Computed values

We ran optB88-vdW on Ti3CoPd2Ge3 (Amm2, orthorhombic) and found that its near-Fermi-level density of states (DOS, window half-width ≈ 0.2 eV) is 0.789 states/eV per atom.
When ordered Mg0.5Zn0.5S0.5Se0.5 (R3m, rhombohedral) is calculated with DFT-PBE, the modulus of rigidity (Hill average) is 22.38 GPa, the aggregate Young's modulus Y (VRH) is 59.24 GPa, the elastic stiffness coefficient c11 is 94.24 GPa, the elastic stiffness coefficient c12 is 41.43 GPa and the elastic stiffness coefficient c13 is 33.84 GPa.
When ordered W0.25Mo0.75S2 (Cm, monoclinic) (under uniaxial strain of +1.5% in the [001] direction, other dimensions fixed) is calculated with PBE+D3(BJ), the ε(0) is 12.9.
When HgHfNSb (P3m1) is calculated with DFT-PBE, the mean Fermi velocity ⟨v_F⟩ is 3.110 10⁵ m/s.
We ran HSE06@PBE on CaCH2O3Cl (C2/m, monoclinic) and found that its computed band-gap energy is 5.20 eV.
When a 2D sheet of MoSTe is calculated with HSE06@PBE (remark: doubtful), the conduction band minimum below the vacuum level is 2.92 eV.
We ran DFT-PBE on ordered InGa0.5Al0.5O3 (Cm, monoclinic) (+1% (001) biaxial strain) and found that its average volume per atom is 12.4 Å³ per atom.
We ran optB86b-vdW on IrRhCo2 (Cm, monoclinic) (+1% uniaxial deformation along [010]) and found that its net magnetization is 0.57 Bohr magnetons per atom.
When Cs2Pb2Cl3Br3 (Pmm2) is calculated with DFT (LDA), the computed lowest direct band-gap energy E_dir is 1.696 eV. In experiments on CsPbBr1.5Cl1.5 (alloy, Pnma), the band gap is 2.72 eV.
We ran DFT (LDA) on Li4InVO6 (Cm, monoclinic) (-1% (001) biaxial strain) and found that its computed lowest direct band-gap energy E_dir is 2.499 eV.
We ran DFT (LDA) on Sr2HfRuO6 (P4/mmm, tetragonal) (remark: doubtful) and found that its E_form is -3.05 eV per atom.
We ran DFT-PBEsol on RuFe5Pt2 (Cmmm, orthorhombic) (remark: doubtful: it includes the strain energy of another functional's geometry) and found that its E_form is 0.01 eV per atom.
We ran DFT-PBEsol on tetragonal Tl2Ba2CuO6 (-1.5% uniaxial deformation along [001]) (remark: doubtful) and found that its uniaxial stress σ (positive in tension) is -1.370 GPa.
We ran MACE-MPA-0 (machine-learned potential) on TiCu2Al (P4/mmm, tetragonal) (remark: doubtful: it relaxed to a cell whose proportions differ from the given one's by over 8%) and found that its K_0 is 118 GPa.
We ran DFT-PBE on Pb2HfTiO6 (P4mm) (remark: doubtful) and found that its electron effective mass m* is 1.03 m0.
When ordered Mg0.5Zn0.5O (R3m, rhombohedral) (+2% (10-10) biaxial strain) is calculated with PET-MAD-S 1.6 (machine-learned potential), the average volume per atom is 12.0 Å³ per atom.
We ran r2SCAN+rVV10 on ordered In0.5Ga0.5Se (P-6m2, hexagonal) and found that its computed lowest direct band-gap energy E_dir is 0.846 eV.
We ran DFT-r2SCAN on TiNbRu2 (Fm-3m, cubic) (at a pressure of 5 GPa) and found that its computed band-gap energy is 0.00 eV.
We ran DFT-PBE on cubic perovskite RbPbBr3 and found that its directionally averaged hole effective mass (harmonic mean) is 0.174 m0.
We ran DFT-PBE on RbBe2BO3F2 (R32, rhombohedral) (fixed KBe2BO3F2 cell) (remark: without LO-TO splitting) and found that its top zone-centre optical mode is 1278 cm⁻¹.
We ran LAK on zinc-blende ZnS (F-43m) and found that its average volume per atom is 20.4 Å³ per atom. In the lab, it shows a volume of 19.84 Å³/atom (diffraction).
We ran DFT-r2SCAN on CdMnSeTe (Cm, monoclinic) (under uniaxial strain of +1.5% in the [100] direction, other dimensions fixed) and found that its net magnetization is 0.00 Bohr magnetons per atom.
When B20 CoSi (P213) (on the lattice of CoGe) is calculated with DFT-PBE, the lowest optical-branch frequency at the BZ center (negative for an imaginary mode) is 108.9 cm⁻¹.
When tetragonal SrTiO3 (I4/mcm) is calculated with DFT-PBEsol, the average volume per atom is 11.8 Å³ per atom. In experiments on SrTiO3 (I4/mcm), the volume is 11.84 Å³/atom (diffraction).